First-principles data

With AM05, we obtain for orthorhombic In₄P₂AsSb (space group Amm2) (remark: doubtful: the k-points may have missed a band edge, or a crossing of bands) a calculated gap between filled and empty levels of 0.096 eV.
With LDA, we obtain for Ru2O5 (space group C2/m) (remark: doubtful: it includes the strain energy of another functional's geometry) an energy of formation of -1.2 eV per atom.
Calculations on rhombohedral ZrTi₂S₃Se₃ (space group R3) with r2SCAN+D3(BJ) yield an energy of formation of -1.5 eV per atom.
With PBEsol+DMFT, we obtain for a neutral Ti interstitial in NaZr2TiF11 (space group C2/m) (30-atom cell) a largest lasting moment of a d shell in the paramagnet of 1.965 μB and a largest instantaneous moment of a d shell of 2.040 μB.
Calculations on a film, in (010) orientation, of Cu₅Pd₆Ge (thickness: approx. 13 Å, indexing: ordered cell, substitution: Pt for outermost Cu) with LDA yield a density of states within about 0.2 eV of the Fermi level of 0.556 states/eV per atom.
With r2SCAN+D3(BJ), we obtain for rhombohedral WSTe (space group R3m) a volume of 22 Å³ per atom.
With r2SCAN, we obtain for zircon-type holmium orthovanadate a volume of 13 Å³ per atom. As measured, it has a volume of 12.98 Å³/atom (diffraction).
Calculations on tetragonal ZnTi₄ (space group I4/mmm) with r2SCAN yield a lattice constant a of 2.910 Å and a lattice constant c of 19.58 Å.
With HSE06, we obtain for InGa4P5 (space group R3m) a calculated widest gap near the Fermi level of 2.011 eV and a calculated gap between filled and empty levels of 2.011 eV.
Calculations on a (110)-oriented surface of orthorhombic Au₂CsP (space group Cmcm) (film thickness 8.7 Å) with r2SCAN yield an electron affinity of 2.7 eV.
Calculations on a (010)-oriented surface of monoclinic Ta₃Zr₂Ge₄ (space group P2₁/c) (film thickness 10.4 Å) with HSE06 yield a calculated band gap of 0.0 eV.
Calculations on the (010) surface of Ta6W5Mo (space group Immm) (6.8 Å film) with r2SCAN yield a work function of 4.9 eV.